Ga₃InO₆ (Cm), +1.5% [010] uniaxial strain
functional: GFN1-xTB (tight binding)
V/N: 12 Å^3/atom

AsBrNa₄ (I4/mmm)
functional: DFT (LDA)
V/N: 27 Å^3/atom

MoN₂Zr (P3̄m1), at p = 7.5 GPa
functional: AM05
near-Fermi-level density of states (DOS, window half-width ≈ 0.2 eV): 0.309 states/eV per atom

MoS₄Sn (P6̄m2), +4.5% [0001] uniaxial strain
functional: r2SCAN+rVV10
V/N: 21 Å^3/atom

Bi2SeTe2 (R-3m)
functional: PBE+D3(BJ)
lattice parameter along the a axis: 4.299 Å
c-axis length: 29.72 Å
crystal density: 7.879 g cm⁻³
nearest-neighbor distance averaged over all atoms: 3.058 Å
experiment: a = 4.28, c = 29.86 Å (tetradymite type, hexagonal axes), density 7.5 g/cm³ (kawazulite)

O₉Sr₃Ti₂Zr (P3̄m1)
functional: WC
lowest optical phonon frequency at Γ (imaginary shown as negative): 32.10 1/cm

C₂GeSi₃ (Imm2), (001) biaxial strain, ε_∥ = -3%, ε_⊥ = 0
functional: PET-OMat-S (machine-learned potential)
strain energy: 26.17 meV per atom
average of the two in-plane principal stresses (tension taken as positive): -11.05 GPa

CrHf₃N₄ (C2/m)
functional: DFT (PBEsol)
net spin moment: 0.1 μB per atom

NaZnAs (P4/nmm), +1.5% biaxial strain in the (001) plane
functional: DFT (r2SCAN)
remark: without LO-TO splitting
highest-frequency Γ mode without LO–TO splitting: 221 1/cm

h-BTO
functional: rigid-ion Morse (force field)
V/N: 13 Å^3/atom
experiment: volume 13.21 Å³/atom (296 K, diffraction)

O'3-NaNiO2 (C2/m)
functional: MACE-MPA-0 (machine-learned potential)
remark: not the ground state
V/N: 10 Å^3/atom
experiment: volume 9.98 Å³/atom (diffraction)

CsCl (F-43m)
functional: HSE06@PBE
calculated E_g: 5.7 eV
experiment: CsCl (Pm-3m): band gap 8.0 eV

wurtzite zinc sulphide (P6₃mc), input structure: wurtzite (B4)
functional: PBE+D3(BJ)
ΔE relative to R3m: 2.20 meV per atom

MgS (F-43m), +1.5% uniaxial strain along [111]
functional: PBE+D3(BJ)
remark: without LO-TO splitting
highest-frequency Γ mode without LO–TO splitting: 340 1/cm
experiment: unstrained MgS (Fm-3m): highest zone-centre phonon 240 cm⁻¹ (infrared spectroscopy)

cubic lead hafnate, input space group Pmmm, No. 47
functional: DFT (PBE)
K_0: 166 GPa
experiment: PbHfO3 (orthorhombic perovskite, Pbam): bulk modulus 142 GPa

rhombohedral cesium germanium tribromide
functional: DFT (PBE)
calculated minimum vertical band gap: 1.356 eV